DFT results

Zn₃Hg₅Se₄Te₄ (No. 1) | HSE06 (remark: doubtful: it includes the strain energy of another functional's geometry) | alloy formation enthalpy from the I-42m parent compounds Hg₂SeTe and Zn₂SeTe: 13.95 meV/atom
V₃Mo₂Ru (No. 65) | PET-MAD-S 1.6 (machine-learned potential) (remark: without LO-TO splitting) | ω_max(Γ): 301 cm-1
Nb3In (P4/mmm) | PBEsol | mean atomic volume: 18.3 Å³/atom; vs measured: Nb3In (Pm-3n): volume = 18.64 Å³/atom (diffraction)
Sc₂InN₃ (No. 10), neutral indium-on-scandium antisite (site 1 of 3), 24-atom simulation cell | r2SCAN | mean outward relaxation of the nearest neighbours around the defect: 0.040 Å | greatest distance moved by any host atom: 0.060 Å
MgPd14In (P4/mmm), neutral Pd vacancy (site 3 of 5), 32-atom cell | r2SCAN+SOC | density of states N(E) averaged over approximately E_F ± 0.4 eV: 1.118 states/eV per atom
Pd₃Cu₇(100) (No. 12), film 6.4 angstroms in thickness | MEAM (force field) | surface energy γ: 1.70 J m-2
In₃Al₃As₄Sb₂ (No. 8), neutral antimony vacancy (next to 4 Al), vs. pure elements, 36 atoms/cell | rev-vdW-DF2 (remark: doubtful) | defect formation enthalpy ΔH_f: 2.97 eV
LaY₄Au₅(110) (No. 123), film 10.0 angstroms in thickness | HISS (remark: doubtful) | density of states N(E) averaged over approximately E_F ± 0.2 eV: 0.728 states/eV per atom
cubic FeV₂O₄, gold substitutional on iron, sublattice concentration 1/4 | HSE06 | total spin magnetic moment of the cell: 3 Bohr magnetons | maximum local spin moment: 4.030 Bohr magnetons
Pt2AgB (R3m), (11-20) surface, 9.1 Å film | HISS | density of states N(E) averaged over approximately E_F ± 0.2 eV: 0.225 states/eV per atom
SrAg₂InGa(010) (No. 44), film 8.9 angstroms in thickness | vdW-DF-C09 | WF: 3.21 eV
Pb₈Bi₄I₃Br (No. 166) | HSE06 (remark: doubtful: it includes the strain energy of another functional's geometry) | enthalpy of formation: -0.29 eV atom⁻¹
W₄B₃ (No. 12) | PBEsol | mean atomic volume: 11.4 Å³/atom
Zr3O (P6322), Nb substituting for Zr, 1 in 18 | r2SCAN-L | density of states N(E) averaged over approximately E_F ± 0.4 eV: 0.676 states/eV per atom
Sc₄PdAu₂Ga (No. 166), indium substitutional on gallium, sublattice concentration 1/4 | HSE06 | substitution energy E_sub: 0.38 eV
In7GaAs7Sb (Cm) | r2SCAN | lattice parameter a: 12.19 Å | b-axis length: 8.645 Å | cell length c: 8.649 Å
Cs₂Li₂TiO₄ (No. 2), nitrogen substitutional on oxygen (site 2 of 4), sublattice concentration 1/16 | MS0 | total spin magnetic moment of the cell: 1.001 Bohr magnetons | maximum local spin moment: 0.548 Bohr magnetons
Hg₂Zn₅Se₂Te₅ (No. 1) | r2SCAN+D3(BJ)-ATM | calculated widest gap in the density of states around E_F: 0.742 eV | calculated energy separation between the highest filled and lowest empty states: 0.742 eV
Ca₄Ag₂CN (No. 38) | PBEsol | density of states N(E) averaged over approximately E_F ± 0.4 eV: 0.395 states/eV per atom | alloy formation enthalpy from the Cmcm parent compounds Ca₂AgN and Ca₂AgC: 2.642 meV/atom
VW₃B₈ (No. 191) | r2SCAN-L (remark: doubtful: it includes the strain energy of another functional's geometry) | alloy formation enthalpy from the P6/mmm parent compounds VB₂ and WB₂: 4.326 meV/atom
AuBiO₂, slab model of the (001) surface, film thickness ~12 Å, plane indexed on the ordered lattice, Sb replacing the outermost Bi atoms | PBEsol | ionization potential: 5.19 eV
MgNi₄O₈ (No. 166), neutral nickel vacancy (site 2 of 2), 26-atom simulation cell | r2SCAN (remark: doubtful: the moment doesn't fit the electron count, so bands are partly filled on this k-mesh) | total spin magnetic moment of the cell: 3.624 Bohr magnetons | maximum local spin moment: 1.552 Bohr magnetons
MgNi₂Cu₃ (No. 191), zinc substitutional on magnesium, sublattice concentration 1/6 | MS-PBEl | substitution energy E_sub: 0.71 eV
RbLiMoO₄ (No. 9), zinc substitutional on lithium, sublattice concentration 1/4 | r2SCAN | total spin magnetic moment of the cell: 1 Bohr magnetons | maximum local spin moment: 0.431 Bohr magnetons